DFT results

Q: What does PET-OMAD-S (machine-learned potential) give for YScN$_{2}$ (space group P2/m)?
A: The bulk modulus is 177 GPa.

Task: estimate the DFT-PBEsol result for A15 CoV$_{3}$.
Answer: volume 12.1 Å³ per atom

Task: estimate the DFT-PBEsol result for Zn$_{4}$SrS$_{5}$ (space group R$\bar{3}$m).
Answer: formation energy -0.79 eV per atom

Task: estimate the MACE-MPA-0 (machine-learned potential) result for Nb$_{2}$MgSrO$_{6}$ (space group P4/mmm) (remark: without LO-TO splitting).
Answer: highest zone-center phonon 709 cm⁻¹

Q: What does DFT-PBE give for ordered In$_{0.5}$Ga$_{0.5}$Sb (space group P3m1) (remark: without LO-TO splitting)?
A: The highest zone-center phonon is 195 cm⁻¹.

Task: estimate the r2SCAN0 result for TaFePb$_{2}$O$_{6}$ (space group Fm$\bar{3}$m) (+3% [111] uniaxial strain) (remark: not the ground state).
Answer: largest spin moment on one atom 4.317 μB
In the lab, unstrained TaFePb2O6 (alloy, R3m) shows an ordered moment of 3.08 μB (for Fe, 10 K, neutron powder diffraction).

Q: What does DFT-PBEsol give for Nb$_{2}$HfN$_{3}$ (space group P$\bar{3}$m1)?
A: The volume is 10.8 Å³ per atom.

Q: What does DFT-HSE06 give for PtRb$_{2}$I$_{6}$ (space group Fm$\bar{3}$m) ((001) in-plane biaxial strain of +1.5%)?
A: The computed band gap is 1.18 eV.
Experiment gives unstrained PtRb2I6 (Fm-3m) an optical gap of 1.33 eV (powder).

Task: estimate the MACE-MPA-0 (machine-learned potential) result for NbBiBa$_{2}$O$_{6}$ (space group P4/mmm).
Answer: lowest optical phonon at the zone centre (negative if imaginary) -255.9 cm⁻¹

Task: estimate the DFT-PBE result for o-HfO$_{2}$ (space group Pca2$_{1}$).
Answer: computed smallest direct gap 4.585 eV
As measured, HfO2 (monoclinic, P21/c) has a smallest direct gap of 5.61 eV (powder, 300 K, diffuse reflectance).

Q: What does PBE+D3(BJ) give for MoWS$_{2}$Se$_{2}$ (space group P$\bar{6}$m2) ((0001) in-plane biaxial strain of -1.5%)?
A: The lowest optical phonon at the zone centre (negative if imaginary) is 31.22 cm⁻¹, the mean electronic relative permittivity is 13.05 and the long-wavelength refractive index (mean over directions) is 3.613.

Task: estimate the non-SCC DFTB (tight binding) result for B1 SiC.
Answer: energy relative to the R3m structure 896.0 meV/atom

Task: estimate the DFT-r2SCAN result for YIn$_{5}$N$_{6}$ (space group P31m).
Answer: volume 16.0 Å³ per atom

Q: What does DFT-PBE give for NiVF (space group R3m) ((0001) in-plane biaxial strain of -1.5%)?
A: The volume is 11.3 Å³ per atom.

Q: What does DFT-r2SCAN give for W$_{4}$K$_{3}$O$_{12}$ (space group Im$\bar{3}$m) (+2% [001] uniaxial strain)?
A: The density of states within about 0.4 eV of the Fermi level is 0.179 states/eV per atom.

Q: What does r2SCAN+SOC give for AuC6 (space group P6/mmm) (at 9 GPa)?
A: The computed band gap is 0.00 eV.